{"formula": "rhombohedral KLaS2", "sg": "R-3m, No. 166", "case": "+1.5% biaxial strain in the (0001) plane", "xc": "PET-OMAD-S (machine-learned potential)", "remark": "without LO-TO splitting", "highest phonon wavenumber at q = 0 (without LO–TO splitting) [cm-1]": 216}
{"formula": "ZrTaSi2", "sg": "P4/mmm", "xc": "PW91", "ΔE_f [eV per atom]": -0.36}
{"formula": "tetragonal TaMo", "sg": "P4/nmm, No. 129", "case": "4 + 4 superlattice", "xc": "EAM (force field)", "V/N [Å³/atom]": 16.7}
{"formula": "NaCl-type KBr", "xc": "PET-OMAD-S (machine-learned potential)", "polycrystalline longitudinal elastic wave velocity v_l [km s⁻¹]": 3.001, "v_t (polycrystal) [km s⁻¹]": 1.670, "Θ_D (elastic) [K]": 169.1, "measured": "longitudinal speed of sound = 3.051 km/s (rock salt, single crystal, 300 K, Hill average of single-crystal constants, ultrasonic pulse), transverse speed of sound = 1.7 km/s (at 298 K), Debye temperature = 185 K (calorimetric)"}
{"formula": "AlSb", "sg": "F-43m", "xc": "PBEsol", "remark": "without LO-TO splitting", "highest phonon wavenumber at q = 0 (without LO–TO splitting) [cm-1]": 312, "measured": "highest zone-centre phonon = 319 cm⁻¹ (infrared reststrahlen reflectivity)"}
{"formula": "tetragonal HfZrTi2N4", "sg": "I-4m2, No. 119", "xc": "PBE", "V/N [Å³/atom]": 10.9}
{"formula": "baddeleyite (ZrO2)", "case": "at 6 GPa", "xc": "PET-OMAD-S (machine-learned potential)", "compression modulus [GPa]": 174, "measured": "ZrO2 (ZrO2 type, 7-coordinated, P21/c) at ambient pressure: bulk modulus = 210 GPa"}
{"formula": "alpha-Zr", "sg": "P6_3/mmc, No. 194", "xc": "PBEsol", "V/N [Å³/atom]": 22.5, "measured": "volume = 23.28 Å³/atom (diffraction)"}